{"formula": "Fe3Ge", "sg": "Fm-3m", "xc": "r2SCAN meta-GGA", "net magnetic moment μ [μ_B/atom]": 1.79, "observed": "saturation moment per atom 1.323 μB (saturation magnetisation)"}
{"formula": "ordered K0.5Na0.5Cu3S2", "sg": "R-3m", "case": "(0001)-oriented surface", "xc": "r2SCAN+rVV10", "surface energy σ [J/m2]": 0.37}
{"formula": "LiMgB3C3", "sg": "P6322", "case": "temperature: 300", "xc": "r2SCAN meta-GGA", "max. principal κL (300 K, BTE, r2SCAN) [W m⁻¹ K⁻¹]": 44.11, "r2SCAN-BTE orientationally averaged lattice thermal conductivity at 300 K in the isotopically pure limit [W m⁻¹ K⁻¹]": 37.20, "r2SCAN BTE 4ph share of heat-carrying phonon scattering at T = 300 K [%]": 8.7, "phonon mean free path at which the normalized cumulative κL reaches 0.5 (BTE with r2SCAN, T = 300 K) [nm]": 21.3, "lattice contribution to the thermal conductivity along a at 300 K (Boltzmann transport, r2SCAN functional) [W m⁻¹ K⁻¹]": 44.11, "b-axis κl at T = 300 K obtained by solving the BTE with the r²SCAN functional [W m⁻¹ K⁻¹]": 44.11}
{"formula": "NaScTi2O6", "sg": "R3", "xc": "r2SCAN meta-GGA", "net magnetic moment μ [μ_B/atom]": 0.00}
{"formula": "CsGaP2", "sg": "P21/c", "xc": "r2SCAN meta-GGA", "incompressibility [GPa]": 33}
{"formula": "KTa(BO3)2", "sg": "R-3", "xc": "HSE06, on the structure from r2SCAN", "electronic contribution to the relative permittivity at the HSE06 level": 3.02}
{"formula": "Cs6InO3", "sg": "C2/m", "xc": "r2SCAN+rVV10", "G [GPa]": 2, "E-modulus [GPa]": 5}
{"formula": "ordered Sc0.25Al0.75N", "sg": "Pmn21", "xc": "DFT (PBEsol)", "ΔEf [eV/atom]": -1.50}
{"formula": "SiC", "sg": "Pbca", "xc": "DD-RSH-CAM", "theoretical bandgap energy [eV]": 3.63, "observed": "SiC (8H, P63mc): band gap 2.86 eV (indirect, exciton gap)"}
{"formula": "Ag6Al2GeO6", "sg": "P-31m", "xc": "r2SCAN meta-GGA", "net magnetic moment μ [μ_B/atom]": 0.00}
{"formula": "Tl2HgS2", "sg": "P-1", "xc": "r2SCAN meta-GGA", "G [GPa]": 5, "E-modulus [GPa]": 13}
{"formula": "SmNi2P2", "sg": "I4/mmm", "case": "(103)-oriented surface, no spin", "xc": "r2SCAN meta-GGA", "surface energy σ [J/m2]": 1.05}
{"formula": "Zr6TaN7", "sg": "R-3", "xc": "r2SCAN meta-GGA", "G [GPa]": 156, "E-modulus [GPa]": 393}
{"formula": "olivine-type BeAl2O4", "case": "temperature: 300", "xc": "r2SCAN meta-GGA", "κL along c at 300 K (r2SCAN-BTE) [W m⁻¹ K⁻¹]": 34.84, "observed": "thermal conductivity 23 W/(m K) (single crystal, undoped)"}
{"formula": "sillenite Bi12TiO20", "xc": "HSE06 hybrid DFT", "ΔEf [eV/atom]": -1.31}
{"formula": "NdLuSc2O6", "sg": "Ibca", "xc": "r2SCAN meta-GGA", "G [GPa]": 69, "E-modulus [GPa]": 182}
{"formula": "Sc2S3", "sg": "C2/m", "case": "(10-1)-oriented surface", "xc": "r2SCAN meta-GGA", "surface energy σ [J/m2]": 0.44}
{"formula": "AgCd4O4", "sg": "I4/m", "xc": "DFT (PBEsol)", "net magnetic moment μ [μ_B/atom]": 0.00}
{"formula": "VSbO4", "sg": "I41md", "xc": "r2SCANh", "atomic volume [A^3/atom]": 10.9}
{"formula": "Ge2SbO6", "sg": "P-31m", "xc": "r2SCAN+rVV10", "degree of current spin polarization (negative when minority-spin dominated) [%]": 0.00, "root mean square Fermi velocity [10⁵ m/s]": 4.56, "smallest principal plasma frequency [eV]": 2.87, "ρλ figure of merit [10⁻¹⁶ Ω m²]": 23.5, "best-axis ρλ product [10⁻¹⁶ Ω m²]": 18.3, "resistivity–mean free path product along the least favorable axis [10⁻¹⁶ Ω m²]": 27.4}
{"formula": "CoNiBe3", "sg": "I4mm", "xc": "r2SCAN meta-GGA", "ρ(300 K) for 8 nm × 8 nm wire from r2SCAN [micro-ohm cm]": 23.3}
{"formula": "GeOF2", "sg": "Pna21", "xc": "HSE06 hybrid DFT", "atomic volume [A^3/atom]": 17.3}
{"formula": "Na2Sn2S3", "sg": "Cm", "xc": "r2SCAN meta-GGA", "r2SCAN high-frequency relative permittivity": 6.08}
{"formula": "AlN", "sg": "P4332", "xc": "HSE06 hybrid DFT", "theoretical bandgap energy [eV]": 1.58, "observed": "AlN (wurtzite, P63mc): band gap 6.28 eV (300 K)"}